DFT results

With DFT-HSE06, we obtain for LaBi7Ti6O24 (lanthanum bismuth titanium oxide) [P1] (remark: without LO-TO splitting) a highest zone-center phonon of 876 cm-1.

Calculations on Cu2MgSiSe2S2 [C2] with DFT-r2SCAN (remark: without LO-TO splitting) yield a highest zone-center phonon of 484 cm-1.

Calculations on orthorhombic CaHfO3 with r²SCANh (remark: without LO-TO splitting) yield a highest zone-center phonon of 803 cm-1.

Calculations on Mg2VN3 (magnesium vanadium nitride) [Cmc2_1] with DFT-r2SCAN (remark: without LO-TO splitting) yield a highest zone-center phonon of 871 cm-1.

With r²SCANh, we obtain for SrCa3Hf4O12 [Pm] (remark: without LO-TO splitting) a highest zone-center phonon of 808 cm-1.

With r²SCANh, we obtain for Ba3GeO4 [Pmn21] (remark: without LO-TO splitting) a highest zone-center phonon of 651 cm-1.

With HSEsol, we obtain for Rb2Te2 (rubidium telluride) [Pbam] (remark: without LO-TO splitting) a highest zone-center phonon of 176 cm-1.

Calculations on Bi12ZrO20 [I23] with r²SCANh (remark: without LO-TO splitting) yield a highest zone-center phonon of 689 cm-1.

Calculations on CaLaCrVO6 [Pc] with r²SCAN+U (remark: without LO-TO splitting) yield a highest zone-center phonon of 758 cm-1.

Calculations on V2O5 (vanadium oxide) [P4/n] with DFT-r2SCAN (remark: without LO-TO splitting) yield a highest zone-center phonon of 1032 cm-1. In the lab, V2O5 (layered V2O5 (PDF 41-1426), Pmmn) shows a highest zone-centre phonon of 996 cm⁻¹ (powder, operando Raman spectroscopy).

Calculations on ScAlO3 (scandium aluminum oxide) [R3c] with DFT-r2SCAN (remark: without LO-TO splitting) yield a highest zone-center phonon of 722 cm-1.

With r²SCANh, we obtain for SrTi5O11 (strontium titanium oxide) [P2_1/c] (remark: without LO-TO splitting) a highest zone-center phonon of 873 cm-1.

Calculations on defect chalcopyrite ZnGa2Te4 [I-4] with r²SCANh (remark: without LO-TO splitting) yield a highest zone-center phonon of 216 cm-1.

Calculations on MgZr2O5 [Cmcm] with DFT-r2SCAN (remark: without LO-TO splitting) yield a highest zone-center phonon of 728 cm-1.

With r²SCANh, we obtain for LuCuO2 (lutetium copper oxide) [R-3m] (remark: without LO-TO splitting) a highest zone-center phonon of 697 cm-1.

Calculations on B-Nb2O5 [C2/c] with r²SCANh (remark: without LO-TO splitting) yield a highest zone-center phonon of 956 cm-1. As measured, it has a highest zone-centre phonon of 935 cm⁻¹ (B, 298 K).

Calculations on benitoite-type BaSi4O9 with DFT-r2SCAN (remark: without LO-TO splitting) yield a highest zone-center phonon of 1176 cm-1.

With r²SCANh, we obtain for HfTiO4 [P21212] (remark: without LO-TO splitting) a highest zone-center phonon of 813 cm-1.

With DFT-r2SCAN, we obtain for RbGdZnO3 (rubidium gadolinium zinc oxide) [Cmcm] (remark: without LO-TO splitting) a highest zone-center phonon of 554 cm-1.

Calculations on CaPbO3 [Pnma] with PBE0 (remark: without LO-TO splitting) yield a highest zone-center phonon of 635 cm-1.

Calculations on monoclinic FePO4 with r²SCAN+U (remark: without LO-TO splitting) yield a highest zone-center phonon of 1206 cm-1.

With DFT-r2SCAN, we obtain for CaMgO2 (calcium magnesium oxide) [R-3m] (remark: without LO-TO splitting) a highest zone-center phonon of 529 cm-1.

With DFT-HSE06, we obtain for Ba7SrTi8O24 (barium strontium titanium oxide) [I4mm] (remark: without LO-TO splitting) a highest zone-center phonon of 813 cm-1.

Calculations on Bi3In5S12 [P-1] with DFT-HSE06 (remark: without LO-TO splitting) yield a highest zone-center phonon of 342 cm-1.